DFT results

[RPBE] ordered Mg0.5Cd0.5Se (R3m), +1% (10-10) biaxial strain: V/N = 29.7 Å³ per atom
[PET-OMat-S (machine-learned potential)] CrNbO4 (Cmmm): V/N = 11.4 Å³ per atom
[PET-MAD-S 1.6 (machine-learned potential)] LaAl2Ge2 (P-3m1), -0.75% (0001) biaxial strain: V/N = 22.2 Å³ per atom [experimental value: unstrained LaAl2Ge2 (P-3m1): volume 22.43 Å³/atom (diffraction)]
[PET-OMat-S (machine-learned potential)] ordered Mg0.5Zn0.5O (P3m1), -1.2% (0001) biaxial strain: V/N = 12.1 Å³ per atom
[MACE-MPA-0 (machine-learned potential)] Fe3RhN (Pm-3m), -0.8% (111) biaxial strain: V/N = 11.3 Å³ per atom
[LDA] In2GaAl2P5 (Cm): V/N = 21.7 Å³ per atom
[SevenNet-l3i5 (machine-learned potential)] Cu2FeGeS4 (Fmm2): V/N = 18.7 Å³ per atom [experimental value: Cu2FeGeS4 (I-42m): volume 18.63 Å³/atom (diffraction)]
[MACE-MPA-0 (machine-learned potential)] ordered Hf0.75Zr0.25N (Pm-3m): V/N = 11.8 Å³ per atom
[LAK] Sn3Ge2Si (Cm): V/N = 29.8 Å³ per atom
[RPBE] ordered Hf0.4Zr0.6O2 (R-3m): V/N = 11.3 Å³ per atom
[PET-OMat-S (machine-learned potential)] InAl5Sb6 (C222): V/N = 31.2 Å³ per atom
[revPBE] GeW2 (I4/mmm): V/N = 15.8 Å³ per atom
[r²SCAN] ordered Sn0.3Si0.7 (R3m), -1.6% (0001) biaxial strain: V/N = 23.7 Å³ per atom
[SevenNet-0 (machine-learned potential)] K5AuCSe (R3m): V/N = 41.7 Å³ per atom
[PBE] HfGeSi4N8 (Pm): V/N = 12.0 Å³ per atom
[MACE-MPA-0 (machine-learned potential)] MoNi (P4/mmm): V/N = 13.2 Å³ per atom